La2Al [Pnma] / BLYP / density of electronic states g(E) within roughly 0.4 eV on either side of the Fermi level 1.083 states/eV per atom
TiMnFePt [F-43m] / PBEsol / ν_H 0.364 / longitudinal sound velocity v_l (polycrystalline) 5.037 km s⁻¹ / polycrystalline shear wave velocity 2.328 km s⁻¹ / θ_D from elastic constants 328.6 K
PbGaNi₂Fe₄ [#115] / MS-B86bl / density of electronic states g(E) within roughly 0.2 eV on either side of the Fermi level 0.534 states/eV per atom / spin polarisation near the Fermi level -22.05 % / maximum atom-resolved spin moment 2.798 Bohr magnetons
SnSSe [#31] / r2SCAN+D3(BJ) / formation energy per atom -0.5 eV/atom
Hg₃SeTe₂ [#119], strained +1.2% in shear between [100] and [001] / PET-OMAD-S+D3(BJ) (machine-learned potential) / total energy per atom referenced to zero strain 0.250 meV/atom / τ_shear 0.213 GPa
Mo₈V [#139], (001) in-plane biaxial strain of +1.6% / r2SCAN / length of lattice vector a 9.543 Å / cell parameter along the c axis 3.102 Å / crystallographic density D_x 9.624 g cm⁻³ / nearest-neighbor distance averaged over all atoms 2.721 Å / minimum first-shell coordination distance d_min of V 2.719 Å / distance from vanadium to the furthest atom in its first coordination sphere 2.719 Å
MnMg₆As₂ [#189], +1.5% strain applied along the [0001] axis / PBEsol+DMFT / largest persistent d-electron local moment in the paramagnet 3.133 Bohr magnetons / largest instantaneous d-electron local moment 3.258 Bohr magnetons
PtSeS [P2/m], P2/m order with 67% unlike pairs / rev-vdW-DF2 / V/N 20 Å³/atom
NbSi₆C₃Ge₄ [#160] / PET-MAD-S 1.6 (machine-learned potential) / V/N 17 Å³/atom
ZrHf₄Se₈Te₂ [#156], P = 2 GPa / HSE06 / calculated bandgap energy 0.0 eV
KTaO3 [Pm-3m] / r2SCAN / V/N 13 Å³/atom [experimental value: volume = 12.69 Å³/atom (298 K, diffraction)]
wurtzite InSb [P63mc], -2.4% uniaxial strain along [0001] / PET-MAD-S 1.6 (machine-learned potential) / V/N 35 Å³/atom [experimental value: unstrained InSb (F-43m): volume = 34.12 Å³/atom (diffraction)]
HgAgLiSiSe₄ [#7] / SevenNet-l3i5 (machine-learned potential) / formation energy per atom -0.5 eV/atom
CrFCl₂ [#71] / PBEsol+DMFT / calculated bandgap energy 2.3 eV
AuSr₂LiO₄ [#123], biaxially strained by +2% in the (001) plane, cell otherwise fixed / LDA / calculated bandgap energy 1.3 eV
AgYSe₂ [#12], (100) in-plane biaxial strain of -3% / r2SCAN / length of lattice vector a 15.68 Å / cell parameter along the b axis 4.064 Å / cell parameter along the c axis 7.000 Å / crystallographic density D_x 5.833 g cm⁻³ / nearest-neighbor distance averaged over all atoms 2.686 Å / minimum first-shell coordination distance d_min of Ag 2.615 Å [experimental value: unstrained AgYSe2 (orthorhombic, AgErSe2 type, P212121): density = 5.79 g/cm³ (X-ray density)]